tetragonal TlSe / MS2 / speed of sound for longitudinal waves: 2.32 km/s / shear sound velocity: 1.27 km/s / Debye temp.: 137 K [experiment: Debye temperature 180 K (tetragonal)]
hexagonal YCo<sub>3</sub>B<sub>2</sub> in P6/mmm / LAK / speed of sound for longitudinal waves: 6.90 km/s / shear sound velocity: 4.26 km/s / Debye temp.: 623 K [experiment: Debye temperature 573 K (calorimetric, specific heat)]
hexagonal EuIn<sub>2</sub>As<sub>2</sub> in P6<sub>3</sub>/mmc / r2SCAN+D3 / speed of sound for longitudinal waves: 3.87 km/s / shear sound velocity: 2.24 km/s / Debye temp.: 245 K
rock-salt EuS / AM05 / speed of sound for longitudinal waves: 4.24 km/s / shear sound velocity: 2.59 km/s / Debye temp.: 291 K [experiment: Debye temperature 276 K (NaCl type, from elastic constants)]
orthorhombic CuTe / r2SCAN / speed of sound for longitudinal waves: 2.29 km/s / shear sound velocity: 1.32 km/s / Debye temp.: 140 K
orthorhombic Cs<sub>2</sub>CuCl<sub>4</sub> in Pnma / r2SCAN+U+rVV10 / speed of sound for longitudinal waves: 2.68 km/s / shear sound velocity: 1.34 km/s / Debye temp.: 140 K
YAG (Y<sub>3</sub>Al<sub>5</sub>O<sub>12</sub>) / vdW-DF2 / speed of sound for longitudinal waves: 8.33 km/s / shear sound velocity: 4.88 km/s / Debye temp.: 714 K [experiment: longitudinal speed of sound 8.52 km/s (garnet, 298 K, zero-pressure intercept of fit to high-pressure data, sideband fluorescence), transverse speed of sound 4.94 km/s (garnet, 298 K, zero-pressure intercept of fit to high-pressure data, sideband fluorescence), Debye temperature 741 K (garnet, single crystal, from elastic constants, from measured elastic constants, Brillouin scattering)]
tetragonal CuFeS<sub>2</sub> in I-42d / vdW-DF2 / speed of sound for longitudinal waves: 4.94 km/s / shear sound velocity: 2.47 km/s / Debye temp.: 304 K [experiment: longitudinal speed of sound 4.72 km/s (tetragonal chalcopyrite, ceramic, 300 K, ultrasonic 5 MHz transducer), transverse speed of sound 2.536 km/s (tetragonal chalcopyrite, ceramic, 300 K, ultrasonic 5 MHz transducer), Debye temperature 294 K (chalcopyrite)]
CaBi2 in Cmcm / r2SCAN / speed of sound for longitudinal waves: 2.76 km/s / Debye temp.: 151 K [experiment: Debye temperature 157 K (orthorhombic ZrSi2 type, single crystal, calorimetric, low-temperature specific heat in 500 Oe)]
hcp Sc in P63/mmc / r2SCAN+D4 / speed of sound for longitudinal waves: 5.99 km/s / shear sound velocity: 3.53 km/s / Debye temp.: 399 K [experiment: longitudinal speed of sound 5.57 km/s (polycrystal, transducer transit time), transverse speed of sound 3.07 km/s (polycrystal, transducer transit time), Debye temperature 345.3 K (α, 0 K, calorimetric)]
CoPS3 in C2/m / vdW-DF-cx / speed of sound for longitudinal waves: 4.29 km/s / shear sound velocity: 2.25 km/s / Debye temp.: 253 K
rock-salt NbC / vdW-DF2 / speed of sound for longitudinal waves: 8.22 km/s / shear sound velocity: 4.91 km/s / Debye temp.: 706 K [experiment: Debye temperature 740 K (NaCl type, from elastic constants)]
YAB (YAl3(BO3)4) in R32 / RPBE / speed of sound for longitudinal waves: 8.91 km/s / shear sound velocity: 4.79 km/s / Debye temp.: 743 K [experiment: Debye temperature 820 K (calorimetric, approximate value, from 1.5-25 K data, specific heat)]
carobbiite (KF) / vdW-DF3-opt2 / speed of sound for longitudinal waves: 4.80 km/s / shear sound velocity: 2.70 km/s / Debye temp.: 330 K [experiment: longitudinal speed of sound 4.63 km/s (rock salt, 300 K, Hill average of single-crystal constants, ultrasonic pulse), transverse speed of sound 2.55 km/s (rock salt, polycrystal), Debye temperature 335 K]
rock-salt RbI in Fm-3m / BLYP / speed of sound for longitudinal waves: 2.11 km/s / shear sound velocity: 1.20 km/s / Debye temp.: 102 K [experiment: longitudinal speed of sound 2.245 km/s (298 K), transverse speed of sound 1.198 km/s (298 K), Debye temperature 119 K]
cubic Li<sub>2</sub>Pd<sub>3</sub>B in P4<sub>3</sub>32 / rev-vdW-DF2 / speed of sound for longitudinal waves: 4.75 km/s / shear sound velocity: 2.07 km/s / Debye temp.: 292 K [experiment: Debye temperature 228 K (from the heat capacity)]